HSE06 hybrid DFT predicts that CuI-IV has a calculated band gap of 2.91 eV. Experiment gives CuI (F-43m) a band gap of 3.1 eV (approximate value). HSE06 hybrid DFT predicts that orthorhombic CrO₃ (chromium oxide) (Ama2) has a calculated band gap of 3.41 eV. As measured, CrO3 (Ama2) has a band gap of 2.0 eV. HSE06 hybrid DFT predicts that monoclinic Na₃SH₃Se₂ (Cm) has a calculated band gap of 3.83 eV. HSE06 hybrid DFT predicts that AgCN (R3m) has a calculated band gap of 4.40 eV. DFT (PBEsol) gives trigonal intermetallic Pd₂GaAl₂ (P3̄m1) a calculated band gap of 0.00 eV. r2SCAN+rVV10 gives monoclinic WSeBr₄ (P2₁) a calculated band gap of 1.39 eV. HSE06 hybrid DFT predicts that orthorhombic ordered Ba₀.₅Sr₀.₅O (Pmmn) has a calculated band gap of 3.63 eV. HSE06 hybrid DFT gives Rb2SnCl4 (C2/m) a calculated band gap of 3.40 eV. G0W0 with spin-orbit coupling predicts that russellite WBi₂O₆ has a calculated band gap of 3.66 eV. HSE06 hybrid DFT predicts that orthorhombic Li₂Ba₄Cd₃P₆ (lithium barium cadmium phosphide) (Cmcm) has a calculated band gap of 1.09 eV. r2SCAN meta-GGA predicts that trigonal In₃NbO₆ (indium niobium oxide) (P312) has a calculated band gap of 2.70 eV. HSE06 hybrid DFT gives tetragonal NaAgO (sodium silver oxide) (I4/mmm) a calculated band gap of 2.40 eV. HSE06 hybrid DFT gives rhombohedral SnGeO₃ (R3̄) a calculated band gap of 2.81 eV. HSE06 hybrid DFT gives monoclinic intermetallic Fr₂SnBi₂ (C2/m) a calculated band gap of 0.00 eV. DD-r2SCANH with spin-orbit coupling gives skutterudite Ir₂Sn₃Se₃ (R3̄) a calculated band gap of 1.06 eV. r2SCAN+rVV10 gives monoclinic CdSbO₂Br (P2₁/m) a calculated band gap of 2.46 eV. r2SCAN meta-GGA gives Zn2TlSb2 (I4cm) a calculated band gap of 0.00 eV. an optimally tuned hybrid with spin-orbit coupling gives tetragonal KInTe₂ (potassium indium telluride) (I4/mcm) a calculated band gap of 1.98 eV. r2SCAN+rVV10 predicts that PbF2 (Fm-3m) has a calculated band gap of 4.88 eV. Experiment gives PbF2 (Fm-3m) a band gap of 5.84 eV (298 K, reflectance). r2SCAN+rVV10 gives rhombohedral TlLuTe₂ (thallium lutetium telluride) (R3̄m) a calculated band gap of 0.73 eV. r2SCAN meta-GGA predicts that trigonal NiMg₆Ge₂H₆ (P3̄m1) has a calculated band gap of 0.00 eV. HSE06 hybrid DFT predicts that tetrarooseveltite (BiAsO₄) has a calculated band gap of 4.41 eV. DD-r2SCANH with spin-orbit coupling predicts that cubic RhPS (P2₁3) has a calculated band gap of 2.04 eV. optB86b-vdW gives monoclinic TaS₂ (tantalum sulfide) (C2/m) a calculated band gap of 0.00 eV. r2SCAN meta-GGA predicts that NaAu2Bi (Fm-3m) has a calculated band gap of 0.00 eV. DFT (PBEsol) predicts that La6RuPt (P21/m) has a calculated band gap of 0.00 eV. HSE06 hybrid DFT predicts that NaMn2AuP2 (I4mm) has a calculated band gap of 0.91 eV. HSE06 hybrid DFT gives HfSe2I2 (C2/m) a calculated band gap of 2.06 eV. DFT (PBEsol) gives rhombohedral intermetallic Sr₂Cu₂Tl (R3̄m) a calculated band gap of 0.00 eV. HSE06 hybrid DFT predicts that monoclinic Li₂SnO₃ (lithium tin oxide) (C2/c) has a calculated band gap of 4.61 eV. r2SCAN meta-GGA gives tetragonal ordered Hf₀.₅Ti₀.₅O₂ (I4̄m2) a calculated band gap of 2.63 eV. Experiment gives Hf0.5Ti0.5O2 (orthorhombic, Pbcn) an optical gap of 3.42 eV (film, as deposited, indirect allowed transition, XPS Hf:Ti 0.48:0.52, optical absorption). HSE06 hybrid DFT gives tetragonal LiLuO₂ (lithium lutetium oxide) (I4₁/amd) a calculated band gap of 5.75 eV.